Simulation summary

Within HSE06, a (10-10) slab of Mn₂ZnC (P6₃/mmc) (12.2 Å film) is found to have a calculated band gap of 0.00 eV.
Within HSE06, a (110) slab of Ge₃Te₄ (C2/m) (11.4 Å film) is found to have a calculated band gap of 0.00 eV.
Within HSE06, the (10-10) surface of Ca2PdAl3 (P63/mmc) (14.5 Å film) is found to have a calculated band gap of 0.00 eV.
Within r2SCAN, YbZnSn (P63mc) is found to have a calculated band gap of 0.00 eV. When it is measured, the band gap is 0 eV (metallic, no gap).